Al (aluminum) (I4/mmm) / r2SCAN / a-axis lattice constant 2.824 Å / c 3.991 Å
Sr3Sc4O9 (R3), Sn substituting for Sc (site 2 of 4), 1 in 8 / LDA (remark: doubtful: it includes the strain energy of another functional's geometry) / substitution energy E<sub>sub</sub> 6.74 eV
MnNiN<sub>2</sub> (I-42d) / TM / N(E) within ~0.4 eV of E<sub>F</sub> 0.708 states/eV per atom
Sr2Ag3AlSn4 (P-4m2), neutral Ag vacancy (5-fold site), 30-atom cell / PBEsol / N(E) within ~0.4 eV of E<sub>F</sub> 0.318 states/eV per atom
NbGe (P2<sub>1</sub>3), (001) face, 15.3 Å film / OFR2 (remark: doubtful: it includes the strain energy of another functional's geometry) / specific surface energy 1.80 J/m^2
Sc4InGaN6 (Pm) / r2SCAN / a-axis lattice constant 5.514 Å / cell parameter along the b axis 3.167 Å / c 7.758 Å
AlB4N5 (I-4), neutral N vacancy (3-fold site), 30-atom cell, from the pure elements / HSE06 / energy of formation 5.88 eV
HgZn<sub>2</sub>SSe<sub>2</sub> (I-4m2), neutral native S interstitial, 30-atom cell / r2SCAN / maximum host-atom displacement 1.039 Å
ZrSn<sub>3</sub>SSe<sub>7</sub> (P1), neutral S-on-Se antisite defect (site 1 of 7), 24-atom cell / revPBE0 (remark: doubtful) / calculated maximum gap around the Fermi energy 1.224 eV / calculated HOMO-LUMO gap 1.224 eV
Ba<sub>3</sub>Hf<sub>2</sub>ZrP<sub>6</sub> (C2/m) / HSE06 / N(E) within ~0.4 eV of E<sub>F</sub> 0.101 states/eV per atom / largest normal-mode wavenumber at the simulation cell's Brillouin-zone center 319.9 1/cm / ΔE<sub>mix</sub> vs. R-3m BaZrP<sub>2</sub> and R-3m BaHfP<sub>2</sub> 0.385 meV atom⁻¹
CuAu-type NbIr, (101) face, 6.9 Å film / MS-B86bl (remark: doubtful: the cells may differ in a second way, such as a distortion that only some of them made, so their differences needn't come from the stated change) / electron work function 4.28 eV
V<sub>3</sub>C<sub>2</sub> (R-3c) / r2SCAN / formation energy per atom -0.61 eV atom⁻¹
ordered InTe<sub>0.5</sub>Se<sub>0.5</sub> (Cm), As replacing Se, 1 in 9 / HSE06+D3(BJ) (remark: doubtful) / net spin magnetic moment per cell 0.500 μ_B / largest on-site spin moment 0.103 μ_B
ordered Mg<sub>0.4</sub>Zn<sub>0.6</sub>S<sub>0.8</sub>Se<sub>0.2</sub> (I-4m2), Cl replacing S (next to 4 Zn), 1 in 12 / r2SCAN+D3(BJ)-ATM / calculated maximum gap around the Fermi energy 2.757 eV / calculated HOMO-LUMO gap 0.000 eV
YRuIrB<sub>2</sub> (I-4m2), Ni replacing Ru, 1 in 5 / SG4 / N(E) within ~0.4 eV of E<sub>F</sub> 0.319 states/eV per atom
AgTaO<sub>3</sub> (silver tantalate) (R-3c), Nb replacing Ta, 1 in 8 / AM05 / calculated maximum gap around the Fermi energy 1.655 eV / calculated HOMO-LUMO gap 1.655 eV
zinc aluminate spinel (Fd-3m), Ru replacing Al, 1 in 8 / r2SCAN / net spin magnetic moment per cell 1 μ_B / largest on-site spin moment 0.722 μ_B
Rb<sub>2</sub>ScAgF<sub>6</sub> (R-3), neutral Rb vacancy, 40-atom cell / r2SCAN+rVV10 / net spin magnetic moment per cell 1 μ_B / largest on-site spin moment 0.192 μ_B
KF (potassium fluoride) (Pm-3m), (110) face, 11.2 Å film / HSE06 / specific surface energy 0.31 J/m^2
YZnPS, free-standing 2D crystal / GAM / electron affinity 4.57 eV
B<sub>2</sub>S<sub>2</sub>O<sub>9</sub>, neutral B vacancy in a sheet, 52-atom cell / HSE12s / calculated maximum gap around the Fermi energy 4.563 eV / calculated HOMO-LUMO gap 0.694 eV / net spin magnetic moment per cell 3 μ_B / largest on-site spin moment 0.854 μ_B
Ta<sub>2</sub>AlC MAX phase (P6<sub>3</sub>/mmc) / LDA / N(E) within ~0.4 eV of E<sub>F</sub> 0.310 states/eV per atom
ScInAlN<sub>3</sub> (C2/c), (010) face, 4.7 Å film / PBEsol / specific surface energy 2.34 J/m^2
BiMoN<sub>3</sub> (C2/c) / PET-MAD-S 1.6 (machine-learned potential) / B<sub>0</sub> 39 GPa
TaNb<sub>2</sub>Ge<sub>2</sub> (P4/mbm), As replacing Ge, 1 in 12 / HSE06 / N(E) within ~0.4 eV of E<sub>F</sub> 0.438 states/eV per atom
Ca<sub>2</sub>Ir<sub>2</sub>Al<sub>3</sub> (C2/m) / LDA / N(E) within ~0.2 eV of E<sub>F</sub> 0.473 states/eV per atom
TiRhCu (I4mm) / vdW-DF3-opt2 / N(E) within ~0.2 eV of E<sub>F</sub> 0.496 states/eV per atom / mean Fermi speed 2.861 10⁵ m/s
ZnAc2O4 (I4/mmm) / HSE06 / volume 14.8 Å³ per atom
CaGa<sub>2</sub>SiN<sub>4</sub> (I-42m) / r2SCAN / volume 11.7 Å³ per atom
BaH<sub>2</sub>TeO<sub>2</sub>F<sub>4</sub> (Pmn2<sub>1</sub>) / RS-DDH / calculated maximum gap around the Fermi energy 8.315 eV / calculated HOMO-LUMO gap 8.315 eV [experiment: optical gap = 5.9 eV]
HfZrTiTe<sub>6</sub> (P3m1) / r2SCAN+D3(BJ) / a-axis lattice constant 3.913 Å / c 19.96 Å
Ag<sub>2</sub>Cu<sub>3</sub> (I4/mmm), (001) face, 8.7 Å film / r2SCAN+SOC / calculated band gap 0.00 eV